First-principles data

Crystal & Space group & System & observed & Functional & Remark & Result \\
\hline
BaSrHfPtO$_{6}$ & Cm & - & - & MS0 & doubtful & electron band mass 0.43 m_0 \\
MgGa & Cmcm & - & MgGa (I41/a): volume = 19.16 Å³/atom (diffraction) & MS0 & - & cell volume per atom 19.0 Å^3/atom \\
C54 TiSi$_{2}$ & Fddd & -2.4% isotropic strain within the (001) plane & - & MS-PBEl & - & electronic density of states near the Fermi level (within about 0.2 eV) 0.349 states/eV per atom; E(ε) − E(0) 17.87 meV/atom; average in-plane stress (tensile positive) -9.084 GPa \\
NaAlMo$_{2}$O$_{8}$ & P$\bar{3}$m1 & - & NaAlMo2O8 (monoclinic, C2/c): density = 3.638 g/cm³ (theoretical density from crystal structure) & DFT-HSE06 & - & density 3.607 g/cm3; average distance from each atom to its closest neighbor 1.823 Å; a-axis lattice constant 5.543 Å; lattice constant c 6.400 Å; average nearest-neighbor distance at the 12-coordinate Na site 2.886 Å \\
YSrB₂O₆ & R-3, No. 148 & - & - & rMS-RPBEl & - & cell volume per atom 13.9 Å^3/atom \\
Heusler HfPd$_{2}$Sn & - & - & - & BEEF-vdW & - & cell volume per atom 18.2 Å^3/atom \\
Zn₂BeSeTeS & Cm, monoclinic & - & - & PET-OMat-S (machine-learned potential) & - & incompressibility 58 GPa \\
YNi2Al & P4/mmm & - & - & r2SCAN+rVV10 & doubtful: it includes the strain energy of another functional's geometry & enthalpy of formation -0.40 eV atom⁻¹ \\
8H-SiC & P6$_{3}$mc & under uniaxial strain of -1.5% in the [0001] direction & - & GFN1-xTB (tight binding) & - & E(ε) − E(0) 3.390 meV/atom; longitudinal stress in uniaxial tension (+) or compression (−) -6.445 GPa \\
PdAl$_{2}$ & P$\bar{6}$2m & - & - & DFT-PBEsol & - & enthalpy of formation -0.61 eV atom⁻¹ \\
Fe$_{7}$Al$_{2}$ & P$\bar{3}$m1 & at 9 gigapascals & - & CHGNet 0.3.0 (machine-learned potential) & - & cell volume per atom 11.0 Å^3/atom \\
Ta$_{2}$MoIr & Fm$\bar{3}$m & - & - & rVV10 & - & enthalpy of formation -0.37 eV atom⁻¹ \\
Ti & P6/mmm & under uniaxial strain of +0.75% in the [0001] direction & - & DFT (LDA) & - & electronic density of states near the Fermi level (within about 0.2 eV) 1.047 states/eV per atom; avg. Fermi velocity v$_{F}$ 2.278 10⁵ m/s; E(ε) − E(0) 0.591 meV/atom; longitudinal stress in uniaxial tension (+) or compression (−) 1.711 GPa \\
L12 TiAl$_{3}$ & Pm$\bar{3}$m & under uniaxial strain of +1% in the [110] direction & - & HSE12s & - & cell volume per atom 15.5 Å^3/atom \\
TaPt2 & Cmcm & - & volume = 15.90 Å³/atom (diffraction) & DFT-HSE06 & - & cell volume per atom 16.0 Å^3/atom \\
PtIrSi & P4/nmm & - & - & HISS+SOC & - & computed band gap E$_{g}$ 0.00 eV \\
scheelite LaNbO$_{4}$ & - & - & LaNbO4 (C2/c): volume = 13.85 Å³/atom (diffraction) & PET-OMat-S (machine-learned potential) & - & cell volume per atom 14.5 Å^3/atom \\
PdBaAs & P-6m2 & - & - & PET-OMAD-S (machine-learned potential) & - & enthalpy of formation -0.91 eV atom⁻¹ \\
ZrAl$_{2}$ & P6/mmm & - & - & DFT-HSE06 & - & cell volume per atom 17.9 Å^3/atom \\
GaAl$_{2}$As$_{3}$ & P3m1 & +1% isotropic strain within the (10$\bar{1}$0) plane & - & PBE0-1/3 & - & computed band gap E$_{g}$ 3.13 eV \\
cubic perovskite SrFeO3 & Pm-3m & - & SrFeO3 (Pm-3m): band gap = 0.0 eV (film, ellipsometry) & LDA+U & - & computed band gap E$_{g}$ 0.00 eV \\
VFe$_{2}$Cu & I$\bar{4}$m2 & - & - & DFT-r2SCAN & doubtful & cell volume per atom 12.1 Å^3/atom \\
Y$_{4}$RuCu$_{3}$ & P4/mmm & - & - & DFT-PBEsol & - & enthalpy of formation -0.25 eV atom⁻¹ \\
PbRu$_{2}$O$_{6}$ & P$\bar{3}$1m & - & - & DFT-r2SCAN & - & lowest q = 0 optical phonon frequency ν$_{opt}$ (minus sign if imaginary) 50.73 1/cm \\
SrBi2O4 & C2/m & - & - & CHGNet 0.3.0 (machine-learned potential) & - & cell volume per atom 19.2 Å^3/atom \\
Cs$_{4}$Mg$_{2}$SnSi & Amm2 & - & - & DFT-r2SCAN & - & enthalpy of formation -0.13 eV atom⁻¹ \\
HfGe & Cmcm & - & - & r2SCAN+SOC & doubtful & avg. Fermi velocity v$_{F}$ 3.991 10⁵ m/s \\
BaCaZn$_{2}$Al$_{2}$ & P$\bar{3}$m1 & - & - & DFT-PBEsol & - & electronic density of states near the Fermi level (within about 0.2 eV) 0.474 states/eV per atom; shear modulus (VRH average) 31.23 GPa; E$_{VRH}$ 76.02 GPa; second-order elastic constant C$_{11}$ 107.7 GPa; second-order elastic constant C$_{12}$ 23.51 GPa; second-order elastic constant C$_{13}$ 19.86 GPa \\
BFCl$_{2}$ & Cmcm & - & - & HSE06+D3 & - & cell volume per atom 24.5 Å^3/atom \\
Nb$_{2}$TaMo & Pmmm & constrained to the Nb$_{2}$WMo lattice & - & DFT-r2SCAN & - & average distance from each atom to its closest neighbor 2.785 Å; average nearest-neighbor distance at the 8-coordinate Ta site 2.790 Å \\
AlNbO4 & I-4m2 & - & - & DFT-PBEsol & - & second-order elastic constant C$_{13}$ 129.7 GPa; second-order elastic constant C$_{33}$ 221.0 GPa; second-order elastic constant C$_{44}$ 51.39 GPa; Poisson's ratio (Voigt–Reuss–Hill average) 0.340; longitudinal wave velocity of the polycrystalline aggregate 7.836 km/s; isotropic aggregate V$_{S}$ 3.862 km/s \\
CsMg$_{4}$Bi$_{3}$ & P4/mmm & - & - & DFT-PBEsol & - & cell volume per atom 32.8 Å^3/atom \\